With DFT (PBE), we obtain for HfVOs₄ intermetallic (space group P6₃/mmc) a maximum local spin moment of 0.000 Bohr magnetons.
Calculations on CuSe2O5 (space group C2/c) with LDA+U (remark: not the ground state) yield a maximum local spin moment of 0.000 Bohr magnetons. Experimentally, CuSe2O5 (C2/c) has an ordered moment of 0.52 μB (for Cu, at 6 K, by neutron diffraction, on a single crystal).
Calculations on Sr3CdIrO6 (space group R-3c) with DFT (LDA) yield a maximum local spin moment of 0.297 Bohr magnetons.
With DFT (LDA), we obtain for PdCo₂Si₃ (palladium cobalt silicide) (space group P4mm) a maximum local spin moment of 0.164 Bohr magnetons.
With hybrid DFT (HSE06), we obtain for Rb₄CrPtF₁₂ (rubidium chromium platinum fluoride) (space group R-3m) a maximum local spin moment of 1.733 Bohr magnetons.
With DFT (PBEsol), we obtain for Pb₂RuNbO₆ (lead ruthenium niobium oxide) (space group P4/mcc) a maximum local spin moment of 0.584 Bohr magnetons.
With DFT (PBE), we obtain for CaMnAsBi (space group I4/mmm) ((001) in-plane biaxial strain of +1.5%) a maximum local spin moment of 3.578 Bohr magnetons, a strain-induced change in total energy of 3.708 meV per atom and an average in-plane stress (tensile positive) of 1.659 GPa.
Calculations on a two-dimensional (2D) nanosheet of VWSe₄ (vanadium tungsten selenide) with DFT (LDA) (remark: doubtful: the smearing may have much effect on the result) yield a maximum local spin moment of 0.000 Bohr magnetons.
With PBE+U, we obtain for Ba4V2O7 (space group P21/c) a maximum local spin moment of 1.830 Bohr magnetons.
With DFT (PBE), we obtain for PdCo intermetallic (space group P-3m1) (-3% biaxial strain parallel to (0001), zero out-of-plane strain) (remark: not the ground state) a maximum local spin moment of 1.814 Bohr magnetons and an average in-plane stress (tensile positive) of -15.41 GPa. In experiments on unstrained PdCo (alloy, Fm-3m), the ordered moment is 2 μB (for Co, neutron diffuse scattering).
Calculations on WMoZn12 (space group R-3m) (-4.5% biaxial strain in the (0001) plane) with DFT (PBEsol) yield a maximum local spin moment of 0.000 Bohr magnetons.
Calculations on spinel magnesium chromite (uniaxially strained by -2.4% along [111]) with BLYP (remark: not the ground state) yield a maximum local spin moment of 2.769 Bohr magnetons. In experiments on unstrained MgCr2O4 (Fd-3m), the ordered moment is 2.63 μB (for Cr, 4.2 K).